Calculated properties

Crystal; Symmetry; Case; experiment; Theory; Remark; Result
theophrastite (H2NiO2); -; copper atom occupying a nickel lattice site, site fraction 1/9; -; LDA+U; doubtful; "net μ_spin per cell 15 μ_B; largest local magnetic moment (spin contribution) 1.708 μ_B"
trigonal Al6As5P; P31m; -; -; DFT-PBE; -; "mass density 3.410 g/cm³; average nearest-neighbor distance 2.442 Å; unit-cell parameter a 6.954 Å; c-axis lattice parameter 6.597 Å; average distance between P and its 4 nearest neighbours 2.399 Å; average distance between As and its 4 nearest neighbours 2.477 Å"
hcp platinum; -; -; -; DFT-PBE; doubtful; electronic density of states near the Fermi level (within about 0.4 eV) 1.611 states/eV per atom
WCrO6; P4/n; -; -; rev-vdW-DF2; doubtful: the gap is so narrow that the bands may be crossed or inverted; theoretical smallest valence-to-conduction band gap at the same k-point 0.081 eV
B3 zinc monoxide(110); -; d_slab = 9.7 Å; -; SevenNet-0+D3(BJ) (machine-learned potential); -; surface energy σ 1.2 J/m2
NiSnSb2; R3m; (11-20) surface, 6.3 Å film; -; DFT-PBEsol; -; workfunction 4.4 eV
orthorhombic Ge3Si2C(100); Imm2; d_slab = 5.4 Å; -; DFT-PBEsol; -; workfunction 4.9 eV
rock-salt columbium carbide(001); Fm-3m; d_slab = 8.9 Å; NbC (Fm-3m): work function 4.02 eV (298 K); DFT-PBE; -; workfunction 3.6 eV
moly disilicide; -; film, in (001) orientation,, ~8 Å thick; -; DFT (LDA); -; workfunction 4.6 eV
rhombohedral Cd5Sn; R32; neutral missing cadmium atom (next to 9 Cd and 3 Sn), supercell size: 24 atoms; -; DFT (LDA); doubtful; electronic density of states near the Fermi level (within about 0.4 eV) 0.360 states/eV per atom
orthorhombic SnSi3(100); Pmma; 4.0 Å film with H-terminated surfaces; -; RPBE; -; ionization potential (IP) 5.0 eV
β-disilver selenide(001); -; d_slab = 7.7 Å; -; DFT-PBE; -; ionization potential (IP) 5.1 eV
monoclinic GeSi3O8; C2; aluminum atom occupying a silicon lattice site (site 1 of 2), site fraction 1/6; -; DFT-PBEsol; -; "net μ_spin per cell 1 μ_B; largest local magnetic moment (spin contribution) 0.126 μ_B"
tetragonal BaZnPF(100); P4/nmm; d_slab = 4.2 Å; -; HSE06@PBE; -; electron affinity χ 2.6 eV
SnSi4C5; R3m; neutral C vacancy (site 5 of 5), 40-atom cell; -; DFT-PBE; -; theoretical HOMO-LUMO gap 0.000 eV
2H-SiC; P63mc; under -0.5% of biaxial strain in the (0001) plane; unstrained SiC (α, wurtzite, P63mc): a = 3.081, c = 5.039 Å; DFT-PBEsol; -; "unit-cell parameter a 3.062 Å; c-axis lattice parameter 5.056 Å"
trigonal GaAl2N3(11-20); P3m1; d_slab = 7.8 Å; GaAl2N3 (alloy, P63mc): band gap 4.87 eV (film, optical transmittance and reflectance); HSE06@PBE; -; theoretical band gap Eg 3.3 eV
hexagonal Ta4NbVN6; P-6; -; -; PET-OMAD-S (machine-learned potential); -; elastic-constant Debye temperature TD 560.8 K
Pd6GeSi2; P-62m; -; -; PET-OMat-S (machine-learned potential); -; volume per atom 15 Å3/atom
orthorhombic Sn2S3Se; Pmn2_1; -; -; PBE+D3(BJ); -; volume per atom 23 Å3/atom
orthorhombic scandium orthotantalate; Cmc2_1; -; -; MACE-MPA-0 (machine-learned potential); -; volume per atom 13 Å3/atom
YAlO3; R-3c; (11-20) surface, 10.5 Å film; -; HSE06@PBE; -; ionization potential (IP) 7.8 eV
CdZnO2; Cmmm; -; -; PBE+D3; -; volume per atom 15 Å3/atom
tetragonal niobium monophosphide(110); I4_1md; d_slab = 4.7 Å; bulk NbP (non-centrosymmetric tetragonal, I41md): band gap 0 eV (metallic, no gap); hybrid DFT (HSE06); -; theoretical band gap Eg 0.0 eV